Simulation summary

We ran DFT-HSE06 on Rb2MnFeC6N6 [Fm-3m] and found that its magnetic moment is 0.3 μB per atom. When SmFe2C2 [I4/mmm, tetragonal] (+3% biaxial strain in the (100) plane, other dimensions held) is calculated with DFT-PBEsol, the magnetic moment is 1.1 μB per atom. We ran HISS on CrPt2Cd [P4/mmm, tetragonal] and found that its magnetic moment is 0.0 μB per atom. When Y2Co4SiGe [Amm2] (spins ferromagnetic) is calculated with DFT-PBEsol, the magnetic moment is 0.1 μB per atom. We ran DFT-PBEsol on barium iron tantalate [P4/mmm, tetragonal] (+1.6% biaxial strain in the (001) plane) (remark: not the ground state) and found that its magnetic moment is 0.4 μB per atom. When an atomically thin sheet of nickel dichloride is calculated with DFT-PBEsol, the magnetic moment is 0.7 μB per atom. We ran DFT-HSE06 on GdPd2In3 [P6/mmm] and found that its magnetic moment is 1.2 μB per atom. We ran DFT (LDA) on fct CoPt (+2.25% shear strain between [100] and [001]) and found that its magnetic moment is 1.0 μB per atom. Measurements on unstrained CoPt (P4/mmm) find a net moment of 1.2 μB/atom.